First-principles data

bismuth oxytelluride (space group I4/mmm), +3% axial strain in the [001] direction
functional: HSE03
calculated Eg: 0.0 eV

PbV2 (space group I4/mmm)
functional: PET-OMat-S (machine-learned potential)
lowest zone-center optical phonon frequency (negative if imaginary): 135.0 1/cm

manganese thiochromite (space group P-1), lattice parameters set to MnCr2Se4 values
functional: AM05
maximum local spin moment: 4.082 Bohr magnetons
measured: unstrained MnCr2S4 (Fd-3m): ordered moment 4.7 μB (powder, for Mn, 4.2 K, neutron diffraction)

ordered Mg0.5Zn0.5Se (space group R3m), -3.6% (0001) biaxial strain, out-of-plane dimension fixed
functional: r2SCAN
energy relative to the unstrained structure: 28.69 meV per atom
average in-plane stress (σxx + σyy)/2 (tensile > 0): -5.574 GPa